ZrPtS4, sheet, -1% uniaxial strain in its plane, at right angles to a shortest lattice vector / DFT-PBEsol / ionization potential (IP): 5.85 eV
Cl6PbZr (space group Pmma, #51) / optB88-vdW (remark: doubtful) / N(E) within ~0.4 eV of EF: 0.335 states/eV per atom
Pt4Si3Ti (space group Pm, #6), (010) biaxial strain, ε = -1.6% / DFT-PBE / calculated band-gap energy: 0.00 eV
O5SnW (space group Pm, #6) / DFT-PBEsol / shortest center-to-vertex distance in the W coordination polyhedron: 1.799 angstrom / first-shell W bond distance (max.): 2.044 angstrom
Cd2MgSe8Zn5 (space group P3m1, #156) / SevenNet-0 (machine-learned potential) / Hill-averaged shear modulus GH: 17.24 GPa / polycrystalline Young's modulus (Hill): 46.46 GPa / elastic constant C11: 73.59 GPa / elastic constant C12: 41.31 GPa / elastic constant C13: 33.63 GPa / elastic constant C33: 93.45 GPa
In4SSe3 (space group P3m1, #156), P3m1 chemical order, 0% hetero-pairs / PET-OMAD-S+D3(BJ) (machine-learned potential) / formation energy from the elements: -0.46 eV per atom
Pb5S3Te2 (space group I4/mmm), +1.5% biaxial strain in the (110) plane / DFT (LDA) / lattice strain perpendicular to the (110) planes: -0.245 %
W2SSe3, sheet / GFN1-xTB (tight binding) / average electron effective mass: 0.46 mₑ
Be15Co8Hf6 (space group Fm-3m, #225) / DFT-PBE / formation energy from the elements: -0.34 eV per atom
W2CoAl5 (space group P4/mmm), +1.5% uniaxial strain along [100], other dimensions held / PW91 / calculated band-gap energy: 0.00 eV
Al3Co3TiW (space group P-4m2, #115) / PET-OMat-S (machine-learned potential) / cell volume per atom: 13.3 A^3/atom
CoNi2PtSi4 (space group Pm, #6), +0.8% strain applied along the [100] axis / DFT-PBEsol / N(E) within ~0.2 eV of EF: 0.274 states/eV per atom / strain energy: 0.383 meV per atom / stress along the uniaxial loading direction (positive for tension): 1.059 GPa
MoReS2Se2 (space group P-6m2, #187) / DFT-r2SCAN (remark: doubtful: it includes the strain energy of another functional's geometry) / formation energy from the elements: -0.52 eV per atom
wurtzite indium(III) antimonide, (11-20) biaxial strain, ε = +1.2% / PET-OMAD-S+D3(BJ) (machine-learned potential) / cell volume per atom: 33.8 A^3/atom; vs experiment: unstrained InSb (F-43m): volume = 34.12 Å³/atom (diffraction)
FeO3Ti (space group Cmcm, #63) / DFT-PBE / N(E) within ~0.2 eV of EF: 0.382 states/eV per atom / spin polarisation near the Fermi level: -99.79 % / largest on-site spin moment: 3.606 μB; vs experiment: FeO3Ti (R-3): ordered moment = 4 μB (for Fe, approximate, neutron diffraction)
Mo2SSe3 (space group P3m1), -0.75% biaxial strain in the (0001) plane / GFN1-xTB (tight binding) (remark: doubtful: it relaxed to a cell whose proportions differ from the given one's by over 8%) / strain energy: 1.206 meV per atom / average in-plane normal stress (+ tensile, − compressive): -1.285 GPa
Sr2HfPbO6 (space group Fm-3m) / DFT-PBEsol / mass per unit volume: 7.594 g/cm3 / mean distance to the closest neighbouring atom: 2.224 angstrom / unit cell dimension a: 8.314 angstrom / Pb-site bond length averaged over the 6 nearest neighbours: 2.122 angstrom
silicon dioxide (SiO2) (space group I4/mmm, #139), -3% strain applied along the [100] axis / HSE06@PBE / calculated minimum direct band gap: 7.208 eV; vs experiment: unstrained SiO2 (P42/mnm): optical gap = 8.75 eV (single crystal, 290 K, optical absorption threshold)
HfO6Sr2Zr (space group P4mm, #99) / SevenNet-l3i5 (machine-learned potential) / cell volume per atom: 14.6 A^3/atom
L12 MnPt3 (space group Pm-3m, #221) / DFT-PBEsol / mass per unit volume: 18.31 g/cm3 / mean distance to the closest neighbouring atom: 2.738 angstrom / unit cell dimension a: 3.872 angstrom / Mn-site bond length averaged over the 12 nearest neighbours: 2.738 angstrom; vs experiment: a = 3.9 Å (diffraction)
S3SeW2 (space group P3m1, #156), pressurized to 1.5 GPa / r2SCAN+D3(BJ) / calculated minimum direct band gap: 1.526 eV
GeIn2S2Te2 (space group I-4m2, #119) / SevenNet-0 (machine-learned potential) / formation energy from the elements: -0.19 eV per atom
As3GaIn2 (space group Cm, #8), Cm-type ordering / DFT-PBE / mass per unit volume: 5.247 g/cm3 / mean distance to the closest neighbouring atom: 2.568 angstrom / unit cell dimension a: 7.401 angstrom / b: 12.82 angstrom / c-axis length: 7.412 angstrom / lattice parameter β (conventional cell): 109.4 °
ScAlN2 (space group P3m1), on the lattice of AlGaN2 / PBE0 / calculated minimum direct band gap: 5.071 eV
Al2GaInO6 (space group Cm, #8) / DFT-PBEsol / harmonic mean of the directional hole effective masses: 3.550 mₑ
S4SiSn (space group Fmm2, #42) / MACE-MPA-0 (machine-learned potential) / Hill-averaged shear modulus GH: 9.41 GPa / polycrystalline Young's modulus (Hill): 23.58 GPa / polycrystalline Poisson's ratio ν (Hill average): 0.253 / longitudinal wave speed cL in a polycrystal: 3.339 km/s / vt (polycrystal): 1.921 km/s / ΘD (elastic): 204.8 K
Fe2Ni3Cd3Ga2 (space group Cmcm) / DFT-PBE / formation energy from the elements: -0.02 eV per atom
lithium chloride (LiCl) (space group P63mc, #186) / DFT-PBEsol / mass per unit volume: 1.749 g/cm3 / mean distance to the closest neighbouring atom: 2.355 angstrom / unit cell dimension a: 3.881 angstrom / c-axis length: 6.168 angstrom / Cl-site bond length averaged over the 4 nearest neighbours: 2.356 angstrom; vs experiment: LiCl (Fm-3m): density = 2.06 g/cm³; LiCl (P63mc): a = 3.852, c = 6.118 Å (film, 223 K, powder X-ray diffraction)
CdMgO4Zn2 (space group P3m1, #156), P3m1 chemical order, 30% hetero-pairs / DFT-r2SCAN (remark: doubtful: it includes the strain energy of another functional's geometry) / energy relative to the P3m1 ordering with 20% unlike pairs: -5.034 meV per atom
K4P2Zn (space group R-3m, #166) / DFT-r2SCAN / min. optical phonon freq. at Γ (imag. as negative): 53.92 cm-1 / orientationally averaged electronic relative permittivity εr,∞: 4.238 / orientationally averaged refractive index in the long-wavelength limit: 2.059
C5GeSi4 (space group I-4, #82) / GLLB-SC (remark: doubtful) / average electron effective mass: 0.31 mₑ
wolframite-type scandium tantalate, (001) biaxial strain, ε = -3% / DFT-PBEsol / first-shell Sc bond distance (max.): 2.107 angstrom / lattice strain perpendicular to the (001) planes: 2.526 %